Computed values

| compound | space group | case | observed | method | remark | refr. index | birefringence |
|---|---|---|---|---|---|---|---|
| cubic Mg2Ge | - | - | refractive index 3.9 (at 550 nm, approximate value) | HSE06+D3 | of the electrons alone, at long wavelengths | 3.57 | 0.000 |
| galena (PbS) | - | - | refractive index 4.3 (galena, at 589 nm) | revPBE+D3 | of the electrons alone, at long wavelengths | 4.08 | 0.000 |
| rock-salt NaBr | - | geometry: r2SCAN-rVV10 | refractive index 1.642 (at 589 nm) | r2SCAN+rVV10 with independent particles and r2SCAN+rVV10's gap, at 589 nm | - | 1.75 | 0.000 |
| double perovskite Ba2MgWO6 | Fm-3m | on the r2SCAN+D4 structure | - | r2SCAN meta-GGA | of the electrons alone, at long wavelengths | 2.06 | 0.000 |
| thenardite (Na2SO4) | - | at the r2SCAN geometry | refractive index 1.484 (orthorhombic), size of the birefringence 0.013 (thenardite) | r2SCAN with independent particles and r2SCAN's gap, at long wavelengths | - | 1.55 | 0.0133 |
| Bi2Mo3O12 | #14 | - | - | B3LYP | of the electrons alone, at long wavelengths | 2.08 | 0.142 |
| β-Bi2Mo2O9 | - | - | - | DFT (PBEsol) | of the electrons alone, at long wavelengths | 2.35 | 0.0567 |
| spinel Na2WO4 | - | - | refractive index 1.679 (powder, at 589 nm, grain immersion) | B3LYP | of the electrons alone, at long wavelengths | 1.62 | 0.000 |
| NaBrO3 | #198 | - | refractive index 1.617 (single crystal, at 589 nm, 298 K) | r2SCAN+D3 | of the electrons alone, at long wavelengths | 1.65 | 0.000 |
| double perovskite Ca2AlTaO6 | - | - | - | DFT-LDA | of the electrons alone, at long wavelengths | 2.09 | 0.0195 |
| BaGd2ZnO5 | Pnma | - | - | revPBE | of the electrons alone, at long wavelengths | 2.18 | 0.0322 |
| hambergite (Be2(BO3)(OH)) | - | - | refractive index 1.59 (hambergite, at 589 nm, mean refractive index), size of the birefringence 0.072 (hambergite, single crystal, at 589 nm) | r2SCAN+D3 | of the electrons alone, at long wavelengths | 1.60 | 0.0744 |